{"compound": "NbCo3Al2", "space_group": "P4/mmm, no. 123", "method": "r2SCAN", "second-order elastic constant C33 [GPa]": 342.9, "second-order elastic constant C44 [GPa]": 139.1, "VRH Poisson's ratio": 0.258, "longitudinal sound velocity vl (polycrystalline) [km s⁻¹]": 7.048, "vt (polycrystal) [km s⁻¹]": 4.027, "θD from the mean sound velocity [K]": 579.9}
{"compound": "cubic perovskite AlBiO3", "method": "HSE06", "calculated minimum direct band gap [eV]": 3.005}
{"compound": "ordered Mg0.25Cd0.25Zn0.5Te", "space_group": "P3m1, no. 156", "method": "PET-OMat-S (machine-learned potential)", "wavenumber of the lowest-lying optical phonon at the Brillouin zone centre (negative if imaginary) [cm-1]": 26.36}
{"compound": "VNi3Se4", "space_group": "P-42m, no. 111", "system": "ε_biax = +1% in the (001) plane", "method": "PBEsol+DMFT", "largest lasting magnetic moment of any d shell in the paramagnetic regime [μ_B]": 0.280, "max. instantaneous d moment [μ_B]": 1.889, "quasiparticle mass renormalization": 1.609}
{"compound": "MgSiO3 post-perovskite", "system": "ε_biax = -3% in the (001) plane", "method": "PBEsol", "optical reflectance for 589 nm light [%]": 8.887, "optical constant n at 589 nm": 1.849, "extinction coefficient at 589 nm": 0.000, "optical constant n at 193 nm": 2.094, "extinction coefficient at 193 nm": 0.089, "measured": "unstrained MgSiO3 (clinoenstatite): refractive index = 1.66 (at 589 nm, single listed index)"}
{"compound": "ordered Cs0.75Rb0.25F", "space_group": "Im-3m, no. 229", "method": "PBEsol", "remark": "without LO-TO splitting", "highest Γ-point phonon frequency [cm-1]": 147}
{"compound": "VRu5ZrN7", "space_group": "R3m, no. 160", "system": "at the lattice parameters of VTi5ZrN7", "method": "r2SCAN", "mean nearest-neighbour (NN) spacing [Å]": 1.998, "average of the 6 shortest interatomic distances from the Ru site [Å]": 2.155}
{"compound": "Zr2CdC", "space_group": "P63/mmc", "method": "PET-OMat-S (machine-learned potential)", "wavenumber of the lowest-lying optical phonon at the Brillouin zone centre (negative if imaginary) [cm-1]": 38.14}
{"compound": "Pb2Cu2ZnO2S2", "space_group": "I4/mmm, no. 139", "method": "HLE17", "calculated band gap [eV]": 1.2}
{"compound": "Sb2Se2Te", "space_group": "R-3m, no. 166", "system": "+1% [11-20] uniaxial strain", "method": "DD-RSH-CAM+SOC", "calculated minimum direct band gap [eV]": 0.505}
{"compound": "Ga4B3As7", "space_group": "R3m, no. 160", "system": "ε_biax = +1% in the (0001) plane", "method": "PET-OMAD-S+D3(BJ) (machine-learned potential)", "average volume per atom [A^3/atom]": 18}
{"compound": "body-centered cubic Sr", "system": "ε_biax = +0.75% in the (111) plane", "method": "PBEsol", "density of states within about 0.2 eV of the Fermi energy [states/eV per atom]": 1.176, "Fermi velocity averaged over the Fermi surface [10⁵ m/s]": 2.789, "strain energy Es [meV/atom]": 0.061, "⟨σ∥⟩ (tension positive) [GPa]": 0.261}
{"compound": "Hf2TaSe6", "space_group": "R-3, no. 148", "system": "ε_biax = -1.6% in the (0001) plane", "method": "r2SCAN+D3(BJ)", "out-of-plane strain ε⊥ for the (0001) orientation [%]": 0.676}
{"compound": "Sr2LaSnO", "space_group": "P4/mmm, no. 123", "method": "SevenNet-0 (machine-learned potential)", "bulk elastic modulus [GPa]": 51}
{"compound": "C12H16CdN2O8", "space_group": "C2/m", "system": "at 6 GPa", "method": "r2SCAN+D3(BJ)-ATM", "average volume per atom [A^3/atom]": 8, "measured": "C12H16CdN2O8 (C2/m) at ambient pressure: volume = 9.86 Å³/atom (293 K, diffraction)"}
{"compound": "V3PbC", "space_group": "Cmcm, no. 63", "method": "PBEsol", "average volume per atom [A^3/atom]": 14}